Simulation summary

We ran vdW-DF3-opt1 on Pb4Sn4Se2Te3S3 [Pm] (remark: doubtful: it includes the strain energy of another functional's geometry) and found that its formation enthalpy is -0.44 eV/atom.
We ran EAM (force field) on Fe₅Cu₃ [R-3m] and found that its arithmetic mean of the Voigt and Reuss shear moduli is 33.11 GPa, its E_VRH is 91.32 GPa, its second-order elastic constant C11 is 207.6 GPa, its second-order elastic constant C12 is 95.39 GPa, its second-order elastic constant C13 is 73.63 GPa and its second-order elastic constant C33 is 233.5 GPa.
We ran r2SCAN+D3(BJ) on V₂Zr₂Se₇Te [Pm] (in the Hf₂Zr₂Se₇Te lattice) and found that its net spin moment is 0.19 Bohr magnetons per atom.
When LiAgB₂S₄ [I-4] (shear strain of +1.12% between the [110] and [001] directions) is calculated with HSE06 hybrid DFT, the mean NN distance is 2.072 angstrom, the shortest Li nearest-neighbour distance is 2.448 angstrom and the maximum first-shell bond length around lithium is 2.456 angstrom.
When Rb₄RuO₄ [C2/m] is calculated with vdW-DF-cx, the computed VBM–CBM gap is 0.19 eV.
When ZrIr₃Ge₂Si₂ [Pm] is calculated with r2SCAN meta-GGA, the formation enthalpy is -0.45 eV/atom.
In the lab, InP (P63mc) shows an electron mass of 0.078 m_e (nanostructure, along c, magneto-photoluminescence up to 29 T). When wurtzite InP is calculated with r2SCAN+D3(BJ), the effective mass of electrons is 0.08 mₑ.
We ran HSE06 hybrid DFT on LaFeSi [P4/nmm] and found that its computed VBM–CBM gap is 0.00 eV.
When Sr₄Ag₃Sn [Pmm2] (+3% biaxial (001) strain at constant perpendicular cell length) is calculated with r2SCAN meta-GGA, the electronic DOS in a window of about ±0.2 eV centered on the Fermi energy is 0.701 states/eV per atom and the ⟨σ∥⟩ (tension positive) is 1.868 GPa.
We ran r2SCANh on In₄PAsSb₂ [Aem2] (pressure: 1.5 GPa) and found that its computed VBM–CBM gap is 0.64 eV.
When CsAgZnSe₂ [Cmme] is calculated with MACE-MPA-0 (machine-learned potential), the atomic volume is 30.8 Å3/atom.
We ran PET-OMat-S (machine-learned potential) on Ag₂B₂SSe₃ [P1] (P1 ordering, 50% unlike pairs) and found that its formation enthalpy is -0.11 eV/atom.